HSE06@PBE run on hexagonal GST, +2% uniaxial strain along [11-20] finished: calculated lowest direct bandgap = 0.446 eV; vs experiment: unstrained Ge2Sb2Te5 (hexagonal, P-3m1): optical gap = 0.5 eV
WC run on zinc metasilicate (space group R32, #155) finished: volume = 9 Å³ per atom; vs experiment: ZnSiO3 (C2/c): volume = 11.05 Å³/atom (diffraction)
PBEsol+D3 run on Bi3Ga2In (space group P3m1, #156), +1.6% biaxial strain in the (0001) plane finished: electronic density of states near the Fermi level (within about 0.2 eV) = 0.116 states/eV per atom
PET-OMAD-S (machine-learned potential) run on AuNb3 (space group Pm-3n, #223), +4.5% uniaxial strain along [110] finished: E_strained − E_unstrained = 13.22 meV per atom, longitudinal stress in uniaxial tension (+) or compression (−) = 5.655 GPa
PBEsol run on AlC2Ta3 (space group P63/mmc, #194), +1% uniaxial strain along [0001] finished: volume = 13 Å³ per atom; vs experiment: unstrained AlC2Ta3 (P63/mmc): volume = 13.32 Å³/atom (293 K, diffraction)
RPBE run on MoNbSi4 (space group Cmme, #67) finished: electronic density of states near the Fermi level (within about 0.4 eV) = 0.270 states/eV per atom
PBEsol run on Ce2STe (space group P4/mmm, #123), -0.5% biaxial strain in the (100) plane finished: length of lattice vector c = 5.936 Å, theoretical density = 6.944 g/cc, nearest-neighbor distance averaged over all atoms = 2.968 Å, shortest S–neighbor distance in the first coordination shell = 2.968 Å, longest S–X distance (X = first-shell neighbor) = 2.977 Å, strain perpendicular to the (100) plane = 0.387 %
r²SCAN run on GaIrTh (space group P-62m, #189) finished: E_form = -1.0 eV/atom